{"formula": "Mg2TiSnO6", "sg": "R3", "case": "-1.2% biaxial strain in the (10-10) plane", "xc": "PBEsol", "mean electron mass [m_e]": 0.80}
{"formula": "NbW2Si6", "sg": "C222", "case": "+2% uniaxial strain along [100]", "xc": "PBEsol", "longest distance from Si to its first shell of neighbours [Å]": 2.777, "mean transverse strain [%]": -0.331}
{"formula": "MgAl₂ZrO₆", "sg": "Imm2, orthorhombic", "xc": "r²SCAN", "remark": "doubtful: it includes the strain energy of another functional's geometry", "energy of formation [eV/atom]": -3.32}
{"formula": "Ba₃P₆N₈O₆", "sg": "P3̄, trigonal", "case": "[11̄00]–[112̄0] shear strain: +1.5%", "xc": "MACE-MPA-0 (machine-learned potential)", "energy relative to the unstrained cell [meV/atom]": 0.658, "shear stress [GPa]": 1.054}
{"formula": "NbMnC", "sg": "I-4m2", "xc": "r²SCAN", "density of states within about 0.2 eV of the Fermi level [states/eV per atom]": 0.609, "spin polarisation near the Fermi level [%]": 4.96, "largest spin moment on one atom [μB]": 3.043}
{"formula": "PbCdTe₂", "sg": "R3̄m, rhombohedral", "case": "+1.5% equibiaxial strain in (0001), other strain components zero", "xc": "PBE", "remark": "doubtful", "density of states within about 0.2 eV of the Fermi level [states/eV per atom]": 0.096}
{"formula": "NbWMo₂", "sg": "Pm, monoclinic", "case": "biaxially strained by +1.5% in the (001) plane", "xc": "PBE", "lattice constant a [Å]": 5.402, "lattice constant b [Å]": 4.594, "lattice constant c [Å]": 5.455, "density [g/cm³]": 11.68, "mean distance to the nearest neighbour [Å]": 2.723, "shortest distance from Nb to its first shell of neighbours [Å]": 2.717}
{"formula": "hcp Ru", "sg": "P63/mmc", "xc": "PBEsol", "density [g/cm³]": 12.60, "mean distance to the nearest neighbour [Å]": 2.631, "lattice constant a [Å]": 2.692, "lattice constant c [Å]": 4.245, "mean distance from the Ru site to its 12 nearest neighbours [Å]": 2.661, "expt.": "density 12.45 g/cm³ (hexagonal), a = 2.706, c = 4.282 Å (close-packed hexagonal)"}
{"formula": "ordered Sn₀.₅Ge₀.₅S₂", "case": "two-dimensional crystal, lattice parameters set to SnGeSe₄ values", "xc": "revPBE", "electron affinity [eV]": 5.70}
{"formula": "ZrMo₃C₂N₂", "sg": "P3̄m1, trigonal", "xc": "r²SCAN", "lattice constant a [Å]": 2.958, "lattice constant c [Å]": 11.57, "density [g/cm³]": 8.166, "mean distance to the nearest neighbour [Å]": 2.188, "shortest distance from C to its first shell of neighbours [Å]": 2.148, "longest distance from C to its first shell of neighbours [Å]": 2.378}
{"formula": "alpha-quartz SiO₂", "case": "biaxially strained by -2.4% in the (0001) plane", "xc": "non-SCC DFTB (tight binding)", "volume [Å³/atom]": 11.7, "expt.": "unstrained SiO2 (P3221): volume 12.56 Å³/atom (diffraction)"}
{"formula": "TiTaSi2", "sg": "Immm", "case": "+2% biaxial strain in the (010) plane", "xc": "PBE", "computed band gap [eV]": 0.00}